Simulation summary

When NaAgMgTe$_2$ (space group #26) is calculated with HSE06, the calculated band gap E$_g$ is 1.95 eV. When V$_2$SnC MAX phase (space group #194) is calculated with PBEsol, the theoretical density is 7.34 g/cm3 and the total DOS at the Fermi energy is 0.74 per eV per atom. We ran r²SCAN+rVV10 on PtBe$_4$C (space group #123) and found that its formation enthalpy is -0.32 eV atom⁻¹. We ran r2SCAN on defect chalcopyrite HgGa$_2$S$_4$ and found that its optical dielectric constant calculated with r2SCAN is 6.07. When BaVO$_2$(PO$_4$) (space group #5) is calculated with TASK, the calculated band gap E$_g$ is 3.22 eV. We ran r2SCAN on Cs$_2$NaSbF$_6$ (space group #160) and found that its atomic volume is 29.1 Å³ per atom. When KNa$_2$PO$_4$ (space group #31) is calculated with r²SCAN, of the electrons alone, at long wavelengths, the birefringence is 0.001 and the index of refraction is 1.507. When AgSb$_6$PTe$_2$ (space group #166) is calculated with r2SCAN, the mean absorption cross section per unit volume of a small sphere in water at wavelengths from 700 to 1350 nm is 1.3 μm² per μm³ and the mean absorption cross section per unit volume of a small sphere in water at wavelengths from 400 to 700 nm is 5.1 μm² per μm³. We ran HSE06 on TiSnF6 (space group R-3) and found that its calculated minimum direct band gap is 3.80 eV. We ran r²SCAN, averaged at 300 K on CaZn$_2$AsP (space group #10) and found that its average hole effective mass is 0.37 m0. We ran r²SCAN+rVV10 on CsTi2OTe2 (space group P4/mmm) and found that its net magnetization is 0.00 μB/atom. We ran r2SCAN on Li$_2$AgSi$_2$ (space group #141) and found that its net magnetization is 0.00 μB/atom. We ran r2SCAN on BaAgInBi (space group Cmcm) and found that its net magnetization is 0.00 μB/atom. We ran r²SCAN+rVV10 on SnWO$_4$ (space group #15) and found that its atomic volume is 14.3 Å³ per atom. In the lab, SnWO4 (Pnna) shows a volume of 13.65 Å³/atom (diffraction). We ran r2SCAN on pyroxene-type BiGaO$_3$ and found that its net magnetization is 0.00 μB/atom. When Li2Ge (space group P-3m1) is calculated with PBEsol, the net magnetization is 0.00 μB/atom. When IrTeI (space group C2/m) is calculated with r²SCAN+rVV10, the E$_{hull}$ (compound itself excluded from the hull) is 41 meV per atom. When BaSb$_3$ (space group #221) is calculated with r²SCAN+rVV10, for the best-conducting or the mean polarisation, the ħω_p of the lowest plasmon (most conductive polarisation or polarisation average) is 13.28 eV. We ran r²SCAN+rVV10 on P$_4$S$_3$ (space group #160) and found that its calculated Kane energy at the minimum direct band gap is 0.00 eV. We ran r2SCAN on Mg$_3$CuZn$_5$ (space group #193) and found that its formation enthalpy is -0.18 eV atom⁻¹. We ran an optimally tuned hybrid (PBE-based, with a spin-orbit correction) on K$_2$ZnGeSe$_4$ (space group #82) and found that its calculated difference between the minimum direct gap and the fundamental gap with the optimally tuned hybrid functional is 0.00 eV. When Mg$_2$IrH$_3$ (space group #123) is calculated with a learned potential, on a structure that the potential relaxed and DFT didn't, the MLIP-relaxed volume (no DFT relaxation) is 11.02 Å³ per atom, the MLFF formation energy E$_{form}$ of the MLFF-optimised structure without DFT re-optimisation is -0.347 eV atom⁻¹ and the MLIP energy above competing phases (MLIP-relaxed structure, no DFT relaxation) is 29 meV per atom. We ran r2SCAN on LaTiTaO$_6$ (space group #19) and found that its piezoelectric coefficient e$_{33}$ along the direction of its maximum is 0.21 C m⁻², its piezoelectric charge coefficient d$_{33}$ along the direction of its maximum is 1.2 pC/N, its maximum longitudinal piezoelectric voltage coefficient is 2.6 mV m/N, its max. piezoelectric shear coefficient d$_{shear}$ is 5.3 pC/N, its hydrostatic piezoelectric strain constant is 0.0 pC/N and its highest piezoelectric coupling k² for thickness-longitudinal vibration is 0.0 %. When Hg3IrF6 (space group P-31m) is calculated with r2SCAN, the plasma energy (minimum over polarisation directions) is 1.03 eV, the α$_{sol}$ (flat surface) is 39 %, the plasmonic FOM (−Re ε/Im ε) at 633 nm is 3.92, the optical reflectivity at a wavelength of 633 nm is 64 % and the 633 nm reflectivity contrast between light polarizations is 81 points.